First-principles data

HSE06 run on Al2TiO5 (Pnnm) finished: length of lattice vector a = 7.834 Å, b-axis lattice constant = 8.201 Å, unit-cell parameter c = 5.812 Å, density ρ = 3.235 g cm⁻³, mean nearest-neighbour distance = 1.822 Å, min. Ti–1NN distance = 1.770 Å [experiment: Al2TiO5 (phase not stated): density = 3.67 g/cm³ (298 K, orthorhombic)]
PBEsol run on Gd2MoO2 (I4/mmm) finished: length of lattice vector a = 3.887 Å, unit-cell parameter c = 12.58 Å, density ρ = 7.730 g cm⁻³, mean nearest-neighbour distance = 2.481 Å, min. O–1NN distance = 2.250 Å, d_max from O to its first coordination shell = 2.250 Å
r²SCAN run on Y2Ga4ScAlN8 (Amm2) finished: length of lattice vector a = 6.844 Å, b-axis lattice constant = 6.763 Å, unit-cell parameter c = 9.086 Å, density ρ = 5.059 g cm⁻³, mean nearest-neighbour distance = 1.987 Å
PBEsol run on Co2Pt2Cu (Imm2) finished: length of lattice vector a = 2.649 Å, b-axis lattice constant = 3.590 Å, unit-cell parameter c = 13.31 Å, density ρ = 14.99 g cm⁻³, mean nearest-neighbour distance = 2.478 Å
PBEsol run on Co5Al4Si (P4/mmm) finished: length of lattice vector a = 2.804 Å, unit-cell parameter c = 14.11 Å, density ρ = 6.450 g cm⁻³, mean nearest-neighbour distance = 2.414 Å
r²SCAN run on MgBi2O6 (P42/mnm), +1.5% uniaxial strain along [110] finished: length of lattice vector a = 4.888 Å, unit-cell parameter c = 9.724 Å, density ρ = 7.694 g cm⁻³, mean nearest-neighbour distance = 2.091 Å, min. O–1NN distance = 2.074 Å, d_max from O to its first coordination shell = 2.136 Å [experiment: unstrained MgBi2O6 (trirutile, P42/mnm): a = 4.826, c = 9.719 Å (X-ray diffraction)]
r2SCAN+rVV10 run on C18H4I4N4S4 (P-1), under 6 GPa pressure finished: length of lattice vector a = 6.180 Å, b-axis lattice constant = 7.179 Å, unit-cell parameter c = 10.30 Å, density ρ = 3.530 g cm⁻³, mean nearest-neighbour distance = 1.408 Å, min. N–1NN distance = 1.300 Å
r²SCAN run on PdSe2 (Pa-3), at 4 GPa finished: length of lattice vector a = 6.156 Å, density ρ = 7.527 g cm⁻³, mean nearest-neighbour distance = 2.450 Å, min. Se–1NN distance = 2.385 Å, d_max from Se to its first coordination shell = 2.580 Å, relative volume variation = -3.854 % [experiment: PdSe2 (distorted pyrite-type orthorhombic, Pbca) at ambient pressure: density = 6.77 g/cm³]
HSE06 run on LaSH (P-6m2) finished: length of lattice vector a = 3.995 Å, unit-cell parameter c = 3.936 Å, density ρ = 5.249 g cm⁻³, mean nearest-neighbour distance = 2.548 Å, min. H–1NN distance = 2.306 Å, d_max from H to its first coordination shell = 2.306 Å
r²SCAN run on ScPt5P (P4/mmm) finished: length of lattice vector a = 3.964 Å, unit-cell parameter c = 6.922 Å, density ρ = 16.05 g cm⁻³, mean nearest-neighbour distance = 2.550 Å
HSE06+D3 run on C4H5N3O5 (P-1), biaxially strained by -0.75% in the (001) plane finished: length of lattice vector a = 6.149 Å, b-axis lattice constant = 6.862 Å, unit-cell parameter c = 8.348 Å, density ρ = 1.782 g cm⁻³, mean nearest-neighbour distance = 1.136 Å, min. O–1NN distance = 0.970 Å [experiment: C4H5N3O5 (P-1): a = 6.302, b = 6.923, c = 8.233 Å (single crystal, 170 K, single-crystal X-ray diffraction, on the paper's own axes)]
PBE+U run on RbK2CoF5 (P4/mbm) finished: length of lattice vector a = 7.302 Å, unit-cell parameter c = 6.310 Å
r²SCAN run on SnGeCSi5 (P222), uniaxial [001] strain of -1.5% finished: length of lattice vector a = 5.290 Å, b-axis lattice constant = 5.378 Å, unit-cell parameter c = 5.303 Å, density ρ = 3.784 g cm⁻³, mean nearest-neighbour distance = 2.170 Å, min. Si–1NN distance = 2.023 Å
r2SCAN+D3(BJ) run on NbMo3S8 (Imm2) finished: length of lattice vector a = 3.215 Å, b-axis lattice constant = 24.37 Å, unit-cell parameter c = 5.571 Å, density ρ = 4.849 g cm⁻³, mean nearest-neighbour distance = 2.410 Å
HSE06 run on Cs2Rb2KCuSb2 (R-3m) finished: length of lattice vector a = 6.321 Å, unit-cell parameter c = 28.98 Å, density ρ = 3.889 g cm⁻³, mean nearest-neighbour distance = 3.293 Å
r²SCAN run on Y4O3 (I4/mmm) finished: length of lattice vector a = 4.770 Å, unit-cell parameter c = 10.08 Å, density ρ = 5.843 g cm⁻³, mean nearest-neighbour distance = 2.387 Å